NaNCO [R3m] by DFT (PBEsol) -> formation energy -1.0 eV per atom [experiment: formation enthalpy -405 kJ/mol (298.15 K, critically evaluated thermochemical data)]
hexagonal Ta2NbN3 [P-62m] by DFT (PBE) -> formation energy -1.2 eV per atom